Relaxed structures from a DFT study of interstitial Al in GaP (F-43m)

They can include metastable forms, forms that only their symmetry keeps from distorting, and reference structures, such as a clean host or a free molecule. Many lattices were held, and may come from another functional.

A supercell with the defect (1 Al, 32 Ga and 32 P atoms, charge +1), relaxed in r2SCAN:
65
Lattice="0 10.9335 0 -10.9335 0 0 0 0 10.9335" pbc="T T T"
Ga -5.496 5.496 0.006
P -9.517 1.365 1.364
P -4.11 1.356 1.354
Ga -1.417 1.417 1.418
P -6.821 4.098 1.362
P -1.354 4.112 1.355
P -9.554 6.823 1.357
P -4.096 6.823 1.362
P -1.363 9.519 1.364
P -6.821 9.556 1.357
Ga -5.466 2.735 2.737
Ga -8.165 5.487 2.719
Ga -2.736 5.465 2.737
Ga -10.918 8.168 2.738
Ga -5.487 8.164 2.719
Ga -8.169 10.917 2.738
Ga -10.768 2.844 2.845
Ga -2.844 10.768 2.845
P -6.821 1.363 4.097
P -1.354 1.356 4.11
P -4.092 4.094 4.093
P -6.826 6.828 4.104
P -1.361 6.823 4.097
P -9.553 9.555 4.085
P -9.477 4.185 4.184
P -4.183 9.479 4.184
Ga -5.496 0.005 5.497
Ga -8.165 2.718 5.488
Ga -2.736 2.735 5.467
Ga -5.459 5.458 5.459
Ga -0.005 5.496 5.497
Ga -8.196 8.196 5.464
Ga -2.718 8.165 5.488
Ga -10.907 10.906 5.468
P -9.554 1.359 6.822
P -4.096 1.363 6.822
P -6.826 4.105 6.827
P -1.361 4.098 6.822
P -9.555 6.84 6.839
P -4.103 6.829 6.827
P -6.838 9.558 6.839
P -1.356 9.556 6.822
Ga -10.918 2.737 8.17
Ga -5.487 2.718 8.166
Ga -8.196 5.463 8.197
Ga -2.718 5.487 8.166
Ga -10.93 8.188 8.19
Ga -5.463 8.196 8.197
Ga -8.189 10.93 8.19
Ga -2.737 10.917 8.17
P -1.363 1.366 9.518
P -4.183 4.185 9.478
P -9.536 9.538 9.536
P -6.821 1.359 9.555
P -9.553 4.087 9.553
P -6.838 6.84 9.556
P -1.357 6.823 9.555
P -4.085 9.555 9.553
Ga -2.844 2.844 10.769
Ga -8.169 2.737 10.919
Ga -10.907 5.467 10.908
Ga -8.189 8.188 10.931
Ga -2.737 8.168 10.919
Al -10.878 10.879 10.879
Ga -5.467 10.906 10.908

A supercell with the defect (1 Al, 108 Ga and 108 P atoms, charge +1), relaxed in r2SCAN:
217
Lattice="0 16.4002 0 -16.4002 0 0 0 0 16.4002" pbc="T T T"
Ga -5.507 5.506 0.007
Ga -13.647 13.647 0.002
P -14.987 1.368 1.37
P -9.564 1.365 1.365
P -4.117 1.36 1.358
Ga -1.417 1.422 1.417
P -12.285 4.108 1.367
P -6.836 4.1 1.363
P -1.359 4.117 1.359
P -15.027 6.836 1.365
P -9.562 6.835 1.365
P -4.1 6.836 1.363
P -12.294 9.564 1.365
P -6.835 9.562 1.366
P -1.365 9.564 1.365
P -15.026 12.289 1.363
P -9.564 12.295 1.365
P -4.107 12.286 1.367
P -12.289 15.026 1.363
P -6.836 15.027 1.365
P -1.367 14.988 1.367
Ga -10.924 2.734 2.734
Ga -5.478 2.742 2.742
Ga -13.622 5.506 2.723
Ga -8.2 5.469 2.734
Ga -2.742 5.478 2.742
Ga -16.396 8.202 2.732
Ga -10.921 8.208 2.731
Ga -5.469 8.2 2.734
Ga -13.658 10.926 2.734
Ga -8.207 10.921 2.731
Ga -2.734 10.924 2.734
Ga -16.387 13.634 2.746
Ga -5.506 13.622 2.723
Ga -10.926 13.659 2.734
Ga -13.633 16.387 2.747
Ga -8.202 16.396 2.732
Ga -16.233 2.853 2.854
Ga -2.851 16.234 2.851
P -12.285 1.367 4.108
P -6.835 1.363 4.1
P -1.358 1.36 4.117
P -9.562 4.1 4.1
P -4.099 4.1 4.1
P -6.832 6.832 4.099
P -1.363 6.835 4.1
P -12.278 6.852 4.107
P -15.029 9.564 4.099
P -9.564 9.565 4.103
P -4.1 9.562 4.1
P -12.295 12.296 4.099
P -6.852 12.278 4.108
P -1.367 12.286 4.108
P -15.024 15.024 4.095
P -9.564 15.03 4.1
P -14.935 4.195 4.196
P -4.194 14.936 4.194
Ga -5.506 0.007 5.506
Ga -13.621 2.723 5.508
Ga -8.2 2.734 5.469
Ga -2.741 2.742 5.478
Ga -10.923 5.469 5.469
Ga -5.469 5.469 5.469
Ga -0.006 5.506 5.507
Ga -13.66 8.207 5.47
Ga -8.198 8.198 5.467
Ga -2.734 8.2 5.469
Ga -16.395 10.924 5.473
Ga -10.931 10.931 5.468
Ga -5.469 10.922 5.469
Ga -2.723 13.622 5.506
Ga -13.658 13.658 5.469
Ga -8.207 13.661 5.47
Ga -16.376 16.377 5.48
Ga -10.924 16.395 5.473
P -15.027 1.365 6.837
P -9.562 1.365 6.836
P -4.1 1.363 6.835
P -6.832 4.099 6.832
P -1.363 4.1 6.836
P -9.562 6.835 6.835
P -4.099 6.832 6.832
P -12.296 9.568 6.836
P -6.835 9.562 6.835
P -1.365 9.562 6.835
P -15.03 12.296 6.832
P -9.568 12.296 6.836
P -12.296 15.029 6.832
P -1.365 15.027 6.836
P -12.278 4.108 6.852
P -15.023 6.853 6.852
P -4.108 12.278 6.852
P -6.852 15.023 6.852
Ga -16.396 2.732 8.202
Ga -10.921 2.732 8.208
Ga -5.469 2.734 8.2
Ga -13.661 5.47 8.207
Ga -8.198 5.467 8.198
Ga -2.734 5.469 8.2
Ga -16.397 8.211 8.21
Ga -10.93 8.2 8.2
Ga -5.467 8.198 8.198
Ga -13.663 10.933 8.202
Ga -8.2 10.931 8.2
Ga -2.731 10.921 8.207
Ga -16.394 13.659 8.202
Ga -10.933 13.663 8.202
Ga -5.47 13.661 8.207
Ga -13.658 16.394 8.202
Ga -8.21 16.397 8.21
Ga -2.732 16.396 8.202
P -12.295 1.364 9.564
P -6.835 1.365 9.562
P -1.365 1.365 9.564
P -15.029 4.099 9.564
P -9.565 4.103 9.565
P -4.1 4.1 9.562
P -12.296 6.836 9.569
P -6.835 6.835 9.562
P -1.365 6.835 9.562
P -15.029 9.57 9.57
P -9.566 9.566 9.566
P -4.103 9.565 9.565
P -12.298 12.298 9.567
P -6.836 12.296 9.569
P -1.365 12.295 9.564
P -15.03 15.03 9.564
P -9.57 15.029 9.57
P -4.099 15.03 9.564
Ga -13.659 2.733 10.926
Ga -8.207 2.732 10.922
Ga -2.734 2.734 10.924
Ga -16.394 5.473 10.923
Ga -10.931 5.468 10.931
Ga -5.469 5.469 10.923
Ga -13.663 8.202 10.933
Ga -8.2 8.2 10.931
Ga -2.731 8.208 10.921
Ga -16.397 10.931 10.931
Ga -10.932 10.932 10.932
Ga -5.468 10.931 10.931
Ga -13.664 13.664 10.931
Ga -8.202 13.663 10.933
Ga -2.733 13.659 10.926
Ga -16.396 16.396 10.926
Ga -10.93 16.398 10.931
Ga -5.473 16.395 10.924
P -15.026 1.363 12.29
P -9.564 1.364 12.295
P -4.108 1.367 12.285
P -12.295 4.098 12.296
P -6.852 4.108 12.278
P -1.367 4.108 12.285
P -15.029 6.832 12.296
P -9.568 6.836 12.296
P -4.107 6.852 12.278
P -12.298 9.567 12.299
P -6.836 9.568 12.296
P -1.364 9.564 12.295
P -15.029 12.293 12.292
P -9.567 12.298 12.299
P -4.098 12.296 12.296
P -12.292 15.03 12.292
P -6.832 15.029 12.296
P -1.363 15.026 12.289
Ga -13.647 0.002 13.648
Ga -16.388 2.746 13.634
Ga -5.507 2.723 13.621
Ga -2.723 5.506 13.622
Ga -0.002 13.647 13.647
Ga -2.747 16.387 13.633
Ga -10.926 2.733 13.659
Ga -13.658 5.468 13.658
Ga -8.207 5.47 13.661
Ga -16.394 8.202 13.659
Ga -10.933 8.202 13.663
Ga -5.469 8.207 13.661
Ga -13.664 10.931 13.664
Ga -8.202 10.933 13.663
Ga -2.733 10.926 13.658
Ga -10.93 13.664 13.664
Ga -5.468 13.658 13.659
Ga -8.201 16.394 13.659
P -4.196 4.195 14.935
P -12.289 1.363 15.026
P -6.836 1.365 15.027
P -1.37 1.368 14.987
P -15.024 4.095 15.024
P -9.564 4.099 15.03
P -12.296 6.832 15.03
P -1.365 6.836 15.027
P -6.852 6.853 15.023
P -15.03 9.564 15.03
P -9.57 9.57 15.029
P -4.099 9.564 15.03
P -12.292 12.293 15.029
P -6.832 12.296 15.03
P -1.363 12.289 15.026
P -14.996 14.995 14.996
P -9.564 15.03 15.03
P -4.095 15.024 15.024
Ga -2.854 2.853 16.233
Al -16.342 16.343 16.342
Ga -13.634 2.747 16.388
Ga -8.202 2.732 16.396
Ga -16.377 5.48 16.377
Ga -10.923 5.473 16.395
Ga -13.658 8.202 16.394
Ga -8.21 8.211 16.397
Ga -2.732 8.202 16.396
Ga -16.396 10.926 16.397
Ga -10.931 10.931 16.398
Ga -5.473 10.924 16.395
Ga -2.746 13.634 16.387
Ga -8.202 13.659 16.394
Ga -10.926 16.396 16.396
Ga -5.48 16.377 16.377

A supercell with the defect (1 Al, 32 Ga and 32 P atoms, charge +1), relaxed in HSE06 with r2SCAN's correction to the forces for the k-mesh:
65
Lattice="0 10.9251 0 -10.9251 0 0 0 0 10.9251" pbc="T T T"
Ga -5.492 5.491 0.007
Ga -8.179 8.179 -0.001
P -9.515 1.365 1.363
P -4.104 1.356 1.354
Ga -1.41 1.409 1.411
P -6.817 4.095 1.361
P -1.354 4.106 1.355
P -9.548 6.818 1.357
P -4.093 6.819 1.361
P -6.817 9.55 1.357
P -1.364 9.517 1.365
Ga -5.462 2.734 2.734
Ga -8.159 5.483 2.717
Ga -2.734 5.462 2.735
Ga -10.91 8.165 2.735
Ga -5.483 8.159 2.716
Ga -8.165 10.91 2.735
Ga -10.763 2.845 2.845
Ga -2.845 10.763 2.846
P -6.817 1.362 4.093
P -1.354 1.356 4.105
P -4.089 4.091 4.09
P -6.821 6.823 4.101
P -1.36 6.819 4.094
P -9.547 9.548 4.083
P -9.469 4.182 4.182
P -4.18 9.471 4.181
Ga -5.491 0.005 5.492
Ga -8.159 2.715 5.484
Ga -2.734 2.734 5.462
Ga -5.454 5.455 5.455
Ga -0.006 5.491 5.492
Ga -8.19 8.19 5.459
Ga -2.715 8.159 5.484
Ga -10.9 10.9 5.463
P -9.548 1.358 6.818
P -4.092 1.362 6.817
P -6.821 4.102 6.822
P -1.36 4.095 6.818
P -9.548 6.833 6.832
P -4.1 6.823 6.822
P -6.831 9.55 6.832
P -1.356 9.55 6.818
Ga -10.91 2.734 8.166
Ga -5.483 2.715 8.159
Ga -8.19 5.458 8.191
Ga -2.716 5.483 8.16
Ga -10.923 8.179 8.18
Ga -5.458 8.19 8.191
Ga -8.18 10.923 8.181
Ga -2.734 10.91 8.166
P -6.817 1.358 9.549
P -1.363 1.365 9.516
P -9.547 4.084 9.548
P -4.181 4.182 9.47
P -6.831 6.833 9.548
P -1.356 6.818 9.549
P -9.52 9.521 9.52
P -4.082 9.548 9.547
Ga -2.844 2.845 10.763
Ga -8.165 2.734 10.911
Ga -10.9 5.462 10.901
Ga -2.734 8.165 10.911
Al -10.859 10.859 10.86
Ga -5.462 10.9 10.901

A supercell with the defect (1 Al, 32 Ga and 32 P atoms, charge +1), relaxed in PBEsol with r2SCAN's correction to the forces for the k-mesh:
65
Lattice="0 10.9486 0 -10.9486 0 0 0 0 10.9486" pbc="T T T"
Ga -5.506 5.505 0.009
Ga -8.196 8.195 0
P -9.547 1.365 1.365
P -4.107 1.359 1.356
Ga -1.407 1.408 1.407
P -6.832 4.101 1.364
P -1.357 4.108 1.358
P -9.57 6.833 1.36
P -4.099 6.834 1.364
P -1.362 9.548 1.363
P -6.831 9.572 1.359
Ga -5.471 2.738 2.739
Ga -8.175 5.496 2.72
Ga -2.738 5.47 2.739
Ga -10.935 8.186 2.739
Ga -5.496 8.175 2.72
Ga -8.186 10.934 2.739
Ga -10.785 2.856 2.858
Ga -2.856 10.786 2.856
P -6.832 1.365 4.1
P -1.356 1.359 4.108
P -4.097 4.1 4.098
P -6.836 6.838 4.11
P -1.363 6.834 4.1
P -9.567 9.569 4.091
P -9.483 4.199 4.198
P -4.196 9.485 4.197
Ga -5.505 0.008 5.506
Ga -8.175 2.719 5.498
Ga -2.738 2.738 5.472
Ga -5.465 5.465 5.466
Ga -0.008 5.505 5.507
Ga -8.208 8.208 5.47
Ga -2.719 8.175 5.497
Ga -10.925 10.925 5.473
P -9.57 1.36 6.833
P -4.099 1.365 6.833
P -6.836 4.112 6.836
P -1.363 4.101 6.833
P -9.567 6.849 6.847
P -4.109 6.838 6.837
P -6.846 9.569 6.847
P -1.358 9.572 6.832
Ga -8.196 -0.001 8.197
Ga -10.935 2.738 8.188
Ga -5.497 2.719 8.176
Ga -8.208 5.469 8.209
Ga -2.719 5.496 8.176
Ga -5.469 8.208 8.209
Ga 0 8.195 8.197
Ga -2.738 10.934 8.187
P -1.364 1.365 9.548
P -4.198 4.199 9.483
P -9.536 9.537 9.537
P -6.832 1.36 9.571
P -9.567 4.093 9.568
P -6.846 6.849 9.568
P -1.359 6.833 9.571
P -4.09 9.569 9.568
Ga -2.857 2.856 10.786
Ga -8.187 2.738 10.936
Ga -10.926 5.471 10.927
Ga -2.738 8.186 10.935
Al -10.875 10.876 10.876
Ga -5.472 10.925 10.926
